B8 barium oxide, -3% biaxial strain parallel to (10-10) by DD-PBE0 → theoretical band-gap energy 4.17 eV; vs measured: unstrained BaO (Fm-3m): band gap 3.95 eV